tetragonal O5 Ta1 V1 (space group I4mm, #107) by optB88-vdW -> cell volume per atom 17 Å3/atom; vs observed: O5 Ta1 V1 (Pnma): volume = 16.19 Å³/atom (diffraction)
SiGa (space group F-43m) by DFT-PBEsol -> density of states within about 0.2 eV of the Fermi energy 0.576 states/eV per atom, average band velocity magnitude at E_F 7.724 10⁵ m/s, elastic constant C11 61.17 GPa, elastic constant C12 66.54 GPa, elastic constant C44 -1.25 GPa
tetragonal O6 Ru1 Sr2 Ti1 (space group P4/mmm, #123) by DFT-PBEsol -> density of states within about 0.2 eV of the Fermi energy 0.384 states/eV per atom
rhombohedral H6 La1 Nd1 (space group R-3m, #166) by DFT (r2SCAN) (remark: doubtful) -> density of states within about 0.2 eV of the Fermi energy 0.141 states/eV per atom, spin polarisation of the electronic states near the Fermi level 87.93 %